monoclinic HfO2 in P21/c, #14 was studied in DFT-LDA, where its calculated band gap equals 3.86 eV. When it is measured, the band gap is 5.8 eV (monoclinic).
Within GGA-PBEsol, KH2OCl in Cmcm, #63 is found to have a volume of 17.9 Å³/atom.
InScYN3 in C2/m, #12 (pressurized to 12 GPa) was studied in PET-MAD-S 1.6 (machine-learned potential), where its volume equals 12.2 Å³/atom.
Within GGA-PBE, GaYN2 in R-3m, #166 (in the ScGaN2 lattice) is found to have a calculated smallest direct gap of 2.400 eV.
Within GGA-PBE, GeC7 in P-43m, #215 is found to have a shear modulus (Hill average) of 305.0 GPa, a Young's modulus (Hill average) of 693.7 GPa, an elastic constant C11 of 672.0 GPa, an elastic constant C12 of 141.9 GPa and an elastic constant C44 of 335.0 GPa.
MoVN2 in P4/mmm, #123 was studied in WC, where its density of states within about 0.2 eV of the Fermi level equals 0.821 states/eV per atom, its mean Fermi velocity equals 3.835 10⁵ m/s and its spin polarisation near the Fermi level equals 11.61 %.
rutile-type VF2 (+1% biaxial strain parallel to (001)) was studied in MACE-MPA-0 (machine-learned potential), where its volume equals 13.2 Å³/atom. Measurements on unstrained VF2 (P42/mnm) find a volume of 12.44 Å³/atom (diffraction).
Sn2SSe3 in P2/m, #10 was studied in optB88-vdW, where its hole mass (harmonic mean over directions) equals 0.604 m_e.
NiGdP in P63/mmc, #194 was studied in PBE+U, where its lattice constant a equals 3.904 Å and its lattice constant c equals 7.921 Å.
Cu2La in P6/mmm, #191 was studied in revPBE+D3(BJ), where its calculated band gap equals 0.00 eV.
Ga3FeHo in P4/mmm, #123 was studied in GGA-PBE, where its energy of formation equals -0.41 eV/atom.
ZrTaNbN3 in Amm2 was studied in PET-OMat-S (machine-learned potential), where its volume equals 11.2 Å³/atom.
Within DFT-LDA, D023-Ga3Zr in I4/mmm, #139 is found to have a density of states within about 0.2 eV of the Fermi level of 0.224 states/eV per atom.
Within DFT-LDA, Mg3Cd5O8 in Pm is found to have a calculated band gap of 0.29 eV.
Within GFN1-xTB (tight binding), SnGe5Si10 in P1, #1 (-1.2% uniaxial strain parallel to [010]) is found to have an energy relative to the unstrained cell of 1.137 meV/atom and a uniaxial stress, positive in tension of -1.310 GPa.
ScCu2InO4 in C2/m (+1.2% biaxial strain in the (100) plane) was studied in GGA-PBEsol, where its energy relative to the unstrained cell equals 1.972 meV/atom and its mean in-plane stress, positive in tension equals 2.224 GPa.